DFT results

compound  space group  functional  incompressibility [GPa]  expt.
Pb7C3Ge4  R3m, No. 160  PET-MAD-S 1.6 (machine-learned potential)  54  -
PbCuPF  P4/mmm, No. 123  PBE  54  -
MgHgZn2O4  Ima2, No. 46  MACE-MPA-0 (machine-learned potential)  96  -
InSb  -  MACE-MPA-0+D3(BJ) (machine-learned potential)  45  bulk modulus 47.4 GPa (zincblende)
BeCdSeTe  P3m1, No. 156  PET-MAD-S 1.6 (machine-learned potential)  51  -
PrSc3B4O12  R32, No. 155  MACE-MPA-0+D3(BJ) (machine-learned potential)  144  -
LaGaO3  C2/m, No. 12  PBEsol  124  LaGaO3 (Pnma): bulk modulus 165 GPa (second-order Birch-Murnaghan fit to published V-P data)
SnSiO4  C2221  r2SCAN  12  -
GeWO5  Pmma, No. 51  CHGNet 0.3.0 (machine-learned potential)  211  -
Pd  Fm-3m  r2SCAN  185  bulk modulus 180.8 GPa (298 K, isothermal)
Cu3Au-type PdAu3  -  PBEsol  180  -
Ta2NbC3  Amm2  SevenNet-0 (machine-learned potential)  265  -